DFT results

Measurements on NiS (hexagonal NiAs-type, low-temperature phase, P63/mmc) find a band gap of 0.15 eV (single crystal, optical reflectivity). We ran HSE06 on NiS in P63/mmc and found that its computed band gap is 1.90 eV.

When NbNi₂O₅ in No. 60 is calculated with HSE06, the computed band gap is 2.65 eV.

We ran r²SCAN0 on LiCs₂Cl₃ in No. 62 and found that its computed band gap is 7.42 eV.

We ran r²SCAN+U+rVV10 on FeSb₃O₆ in No. 206 and found that its computed band gap is 1.10 eV.